Crystal & Space group & System & measured & Theory & Remark & Highest zone-center phonon [cm⁻¹] \\
\hline
Cd3ZnS3Se & R3m, #160 & (10-10)-plane biaxial strain: +0.8% & - & Stillinger-Weber (force field) & without LO-TO splitting & 408 \\
half-Heusler HfNiSi & - & at 16 GPa & - & r²SCAN & without LO-TO splitting & 354 \\
Sn5GeSi2 & Cm, #8 & - & - & PET-OMat-S (machine-learned potential) & without LO-TO splitting & 314 \\
wurtzite GaAs & P6_3mc, #186 & uniaxial strain ∥ [11-20]: -2.25%, transverse dimensions constant & GaAs (P63mc): highest zone-centre phonon = 267 cm⁻¹ (nanostructure, Raman scattering at room temperature) & r²SCAN & without LO-TO splitting & 280 \\
CdSSe4 & Pmn2_1, #31 & - & - & GGA-PBEsol & without LO-TO splitting & 430 \\
MnTaNbO6 & P42nm & - & - & PET-OMat-S (machine-learned potential) & without LO-TO splitting & 838 \\
HfNb4N5 & Immm, #71 & - & - & PET-MAD-S 1.6 (machine-learned potential) & without LO-TO splitting & 598 \\
NaMgGaO3 & C2/c, #15 & - & - & MACE-MPA-0 (machine-learned potential) & without LO-TO splitting & 700 \\
w-AlN & - & (0001)-plane biaxial strain: -0.8% & AlN (F-43m): highest zone-centre phonon = 646 cm⁻¹ (film, infrared spectroscopic ellipsometry) & SevenNet-l3i5 (machine-learned potential) & without LO-TO splitting & 736 \\
ZrSiTe & P4/nmm & +1% biaxial strain in the (100) plane, other dimensions held & - & DFT-LDA & without LO-TO splitting & 335 \\
HfSe & P-6m2, #187 & - & - & SevenNet-0 (machine-learned potential) & without LO-TO splitting & 192 \\
PdNi5GeSi5 & Pmm2 & - & - & MACE-MPA-0 (machine-learned potential) & doubtful; without LO-TO splitting & 347 \\
Hg3Se2Te & P-3m1, #164 & - & - & PET-OMat-S (machine-learned potential) & without LO-TO splitting & 103 \\
B2 CoGa & Pm-3m, #221 & - & - & SevenNet-0 (machine-learned potential) & without LO-TO splitting & 193 \\
Ag2Pb & Fm-3m & - & - & PET-MAD-S 1.6 (machine-learned potential) & without LO-TO splitting & 118 \\
zinc-blende CdS & F-43m & - & CdS (F-43m): highest zone-centre phonon = 246 cm⁻¹ (film, 4.1 nm, 100 K, in situ resonant Raman) & GGA-PBE & without LO-TO splitting & 229 \\